First-principles data

Compound; Space group; Case; Theory; Remark; Result; observed
TaNbC2; Ama2; -; r2SCAN; -; density of states within about 0.4 eV of the Fermi level 0.703 states/eV per atom; -
ordered Ge0.5Si2.5N4; Pm, no. 6; +0.5% biaxial strain in the (010) plane; PBEsol; -; "energy relative to the unstrained cell 0.815 meV/atom; mean in-plane stress, positive in tension 2.603 GPa"; -
ordered InAl0.5Ga0.5S3; R3, no. 146; -; RPBE; -; hole mass (harmonic mean over directions) 0.690 m_e; -
Sb2GaP3; P3m1; -; PBEsol; doubtful: the gap is so narrow that the bands may be crossed or inverted; calculated smallest direct gap 0.533 eV; -
T′-Pr2CuO4; I4/mmm; -; PBE; -; "lattice constant a 3.970 Å; lattice constant c 11.92 Å; density 7.234 g/cm³; mean distance to the nearest neighbour 2.189 Å; shortest distance from Pr to its first shell of neighbours 2.342 Å; longest distance from Pr to its first shell of neighbours 2.638 Å"; a = 3.96, c = 12.236 Å (298 K, X-ray powder diffraction)
YTeCl; P63mc, no. 186; on the lattice of BiTeCl; PBE0@PBE; -; calculated band gap 3.14 eV; -
InGa2AsSb2; I-4m2; -; PBEsol; -; bulk modulus 52 GPa; -
Ga3Ge; C2/m; -; LDA; -; density of states within about 0.2 eV of the Fermi level 0.399 states/eV per atom; -
Mn2CoPd; P4/mmm, no. 123; +2% uniaxial strain along [001], other dimensions held; PBEsol; -; "density of states within about 0.2 eV of the Fermi level 0.552 states/eV per atom; mean Fermi velocity 3.359 10⁵ m/s; spin polarisation near the Fermi level 53.69 %; largest spin moment on one atom 3.471 μB; energy relative to the unstrained cell 3.313 meV/atom; uniaxial stress, positive in tension 4.308 GPa"; -
ordered Si0.5Sn0.5; F-43m, no. 216; -; B3LYP; -; calculated smallest direct gap 1.915 eV; -
CdS2V2O10; Fddd, no. 70; -; r2SCAN; -; largest spin moment on one atom 1.880 μB; -
TiNiSi4; R-3m, no. 166; +0.5% uniaxial strain along [11-20]; r2SCAN; -; density of states within about 0.2 eV of the Fermi level 0.313 states/eV per atom; -